Calculated properties

formula	symmetry	system	functional	result	observed
tetragonal bismuth niobium oxide (BiNbO4)	P-4m2, tetragonal	-	PBE	theoretical band gap 0.6 eV	BiNbO4 (Pnna): optical gap 3.08 eV (at an unstated temperature, by diffuse reflectance, on a polycrystal)
trigonal AgCu2Au intermetallic	P3m1, trigonal	+2.4% biaxial strain in the (10-10) plane	EAM (force field)	energy relative to the unstrained cell 7.075 meV/atom; mean in-plane stress, positive in tension 3.068 GPa	-